DFT results

At the PET-OMat-S (machine-learned potential) level, Pt₄Se (P-42₁c, tetragonal) shows a mean atomic volume of 16.6 Å³ per atom. According to HSE06, Zr₃GeO₈ (I-42m, tetragonal) (at 3 gigapascals) has a mean atomic volume of 10.8 Å³ per atom. In the lab, Zr3GeO8 (I-42m) at ambient pressure shows a volume of 10.91 Å³/atom (diffraction). At the LDA level, Mn₂PtPdNi₂ (P4/mmm, tetragonal) (at 4 gigapascals) shows a mean atomic volume of 12.1 Å³ per atom. At the PBEsol level, Rb3KBe2Pb2 (Pm) shows a mean atomic volume of 35.5 Å³ per atom. At the mBEEF level, MoPt3Si5 (P3m1) shows a mean atomic volume of 15.9 Å³ per atom. At the PBEsol level, triclinic WO3 (P-1) shows a mean atomic volume of 13.7 Å³ per atom. In the lab, it shows a volume of 13.19 Å³/atom (diffraction). At the r2SCAN level, MgHgS2 (P3m1) shows a mean atomic volume of 24.3 Å³ per atom. According to HSE06+D3, C₈H₆Te₂ (P2₁/c, monoclinic) (at 1 gigapascals) has a mean atomic volume of 12.8 Å³ per atom. According to PBEsol, Cd7ZnSeTe7 (R3m) (+1% biaxial strain in the (0001) plane) has a mean atomic volume of 33.1 Å³ per atom. According to PBEsol, Ni3Au2AgSb2 (Amm2) has a mean atomic volume of 16.2 Å³ per atom. At the LDA level, TiMo₃ (Fm-3m, cubic) shows a mean atomic volume of 14.9 Å³ per atom. According to MS-PBEl, GeCl₂F (I4/mmm, tetragonal) has a mean atomic volume of 24.9 Å³ per atom. According to PET-OMAD-S (machine-learned potential), Ge₃Si₆C (R3m, rhombohedral) ((0001) in-plane biaxial strain of -1%) has a mean atomic volume of 18.4 Å³ per atom. According to PBEsol, Y₆As₂SbBi₃ (C2/m, monoclinic) has a mean atomic volume of 27.7 Å³ per atom. According to r2SCAN, IrNi4Ag (P3m1) has a mean atomic volume of 12.6 Å³ per atom. At the PET-OMAD-S (machine-learned potential) level, InGa4PAs4 (R3m) (at 4 GPa) shows a mean atomic volume of 22.0 Å³ per atom. According to SevenNet-0 (machine-learned potential), Y₂Zr₂BiSb (Cmmm, orthorhombic) has a mean atomic volume of 26.2 Å³ per atom. According to PBEsol, Ni₆ZnPb (P-6m2, hexagonal) has a mean atomic volume of 12.1 Å³ per atom. According to SevenNet-0+D3(BJ) (machine-learned potential), CuAgBiO3 (Pc) has a mean atomic volume of 14.5 Å³ per atom. At the r2SCAN level, Y2BiS (Fd-3m) shows a mean atomic volume of 26.0 Å³ per atom. At the HSE06 level, LaMoN₃ (P2₁/m, monoclinic) ((001) in-plane biaxial strain of -1%) shows a mean atomic volume of 16.6 Å³ per atom. According to MS-PBEl, Na₂LiFeH₆ (P-3m1, trigonal) (parallel (FM) spin order) has a mean atomic volume of 11.2 Å³ per atom. At the rVV10 level, 1T-ZrSe2 (P-3m1) (at 0.5 GPa) shows a mean atomic volume of 25.8 Å³ per atom. At the SevenNet-l3i5 (machine-learned potential) level, Pd8Ag (I4/mmm) (+3.6% biaxial strain in the (001) plane) shows a mean atomic volume of 16.0 Å³ per atom.